| crystal | space group | system | method | result | experiment |
|---|---|---|---|---|---|
| CaLa2O4 | Fd-3m | - | DFT (r2SCAN) | lattice parameter a 10.14 Å | - |
| Pb2Sn3HgS6 | P1 | bismuth incorporated on the tin sublattice (site 2 of 3), 1 in 9 | DFT (PBEsol) | lattice parameter a 4.073 Å; lattice parameter b 8.175 Å; lattice parameter c 9.177 Å; avg. dopant–NN distance (6 neighbors) 2.827 Å; lattice volume change on a per-atom basis -0.252 % | - |
| Hf4Zr3Ti | Pmn21 | Nb substituting for Zr (site 1 of 2), 1 in 12 | DFT (r2SCAN) | lattice parameter a 10.05 Å; lattice parameter b 6.363 Å; lattice parameter c 5.506 Å; avg. dopant–NN distance (12 neighbors) 3.124 Å; lattice volume change on a per-atom basis -0.782 % | - |
| ordered Sn0.125Ge0.75Si0.125 | Cm | boron incorporated on the silicon sublattice, 1 in 4 | DFT (PBEsol) | lattice parameter a 14.95 Å; lattice parameter b 4.015 Å; lattice parameter c 6.951 Å; avg. dopant–NN distance (4 neighbors) 2.202 Å; lattice volume change on a per-atom basis -2.775 % | - |
| Pt7Cu | Fm-3m | tin incorporated on the copper sublattice, 12.5% Sn | DFT (r2SCAN) | lattice parameter a 7.825 Å; avg. dopant–NN distance (12 neighbors) 2.810 Å; lattice volume change on a per-atom basis 0.739 % | - |
| MgBi2O6 | P42/mnm | Fe substituting for Bi, 1 in 8 | DFT (r2SCAN) | lattice parameter a 4.804 Å; lattice parameter c 9.608 Å; avg. dopant–NN distance (6 neighbors) 1.891 Å; lattice volume change on a per-atom basis -3.130 % | - |
| Zr3MoRh2 | P4/mmm | titanium incorporated on the zirconium sublattice (14-fold site), 1 in 12 | DFT (r2SCAN) | lattice parameter a 3.306 Å; lattice parameter c 9.729 Å; avg. dopant–NN distance (14 neighbors) 3.021 Å; lattice volume change on a per-atom basis -1.269 % | - |
| BaAgAsTe3 | P21/m | lanthanum incorporated on the barium sublattice, 1 in 4 | DFT (r2SCAN) | lattice parameter a 8.676 Å; lattice parameter b 4.564 Å; lattice parameter c 9.874 Å; avg. dopant–NN distance (10 neighbors) 3.488 Å; lattice volume change on a per-atom basis -0.447 % | - |
| Cu2CdGeSe3Te | Cm | - | DFT (r2SCAN) | lattice parameter a 8.332 Å; lattice parameter b 8.300 Å; lattice parameter c 6.975 Å | - |
| sinoite (Si2N2O) | - | gold incorporated on the silicon sublattice, 1 in 16 | hybrid DFT (HSE06) | lattice parameter a 8.940 Å; lattice parameter b 5.534 Å; lattice parameter c 4.872 Å; avg. dopant–NN distance (4 neighbors) 2.027 Å; lattice volume change on a per-atom basis 1.271 % | - |
| Ta2NbVN4 | P-6m2 | Mo substituting for V, 1 in 4 | DFT (r2SCAN) | lattice parameter a 2.909 Å; lattice parameter c 11.32 Å; avg. dopant–NN distance (6 neighbors) 2.157 Å; lattice volume change on a per-atom basis 0.792 % | - |
| LaY3O6 | R3 | hafnium incorporated on the lanthanum sublattice, 1 in 4 | DFT (r2SCAN) | lattice parameter a 5.872 Å; lattice parameter c 14.91 Å; avg. dopant–NN distance (6 neighbors) 2.224 Å; lattice volume change on a per-atom basis -2.407 % | - |
| MnIn2S2Se2 | Cm | bismuth incorporated on the manganese sublattice, 1 in 4 | DFT (PBEsol) | lattice parameter a 6.949 Å; lattice parameter b 4.079 Å; lattice parameter c 12.61 Å; avg. dopant–NN distance (5 neighbors) 2.803 Å; lattice volume change on a per-atom basis 5.966 % | - |
| Hf3S4Te2 | P3m1 | Zr substituting for Hf (site 2 of 3), 1 in 12 | r²SCAN+D3(BJ) | lattice parameter a 3.734 Å; lattice parameter c 18.65 Å; avg. dopant–NN distance (6 neighbors) 2.587 Å; lattice volume change on a per-atom basis 0.081 % | - |
| NbSi15N16O8 | P1 | - | hybrid DFT (HSE06) | lattice parameter a 7.345 Å; lattice parameter b 7.422 Å; lattice parameter c 9.011 Å | - |
| α-Li2IrO3 | - | - | DFT (r2SCAN) | lattice parameter a 5.273 Å; lattice parameter b 8.406 Å; lattice parameter c 5.161 Å | a = 5.17, b = 8.937, c = 5.123 Å (powder XRD, on the paper's own axes) |